Simulation summary

Within r2SCAN, NaV$_3$Fe$_2$O$_8$ in R3m is found to have a magnetic moment of 0.42 μB per atom.

MnFe3N in Pm-3m was studied in WC, where its magnetic moment equals 1.83 μB per atom.

Within PBE, Ni$_3$Pd in P-3m1 is found to have a magnetic moment of 0.57 μB per atom. Measurements on Ni0.75Pd0.25 (alloy, Fm-3m) find a saturation moment per atom of 0.59 μB.

A sheet of Mn$_2$P$_2$S$_3$Te$_3$ (strained +2% along both in-plane axes) was studied in PBE, where its magnetic moment equals 0.85 μB per atom.

Fe3NiN in Pm-3m (+1.5% uniaxial strain along [110], other dimensions held) was studied in LDA, where its magnetic moment equals 1.28 μB per atom. In the lab, unstrained Fe3NiN (Pm-3m) shows a saturation moment per atom of 1.43 μB (powder).

Ba$_3$Mn$_2$O$_8$ in R-3m (+0.5% strain applied along the [0001] axis) was studied in PBEsol, where its magnetic moment equals 0.31 μB per atom.

Within PBEsol, FePt$_2$Ni$_9$ in Cmmm (+4.5% (001) biaxial strain) is found to have a magnetic moment of 0.81 μB per atom.

Within LAK, NiFe in R-3m is found to have a magnetic moment of 1.80 μB per atom. When Fe0.5Ni0.5 (alloy, Fm-3m) is measured, the saturation moment per atom is 1.65 μB (magnetisation).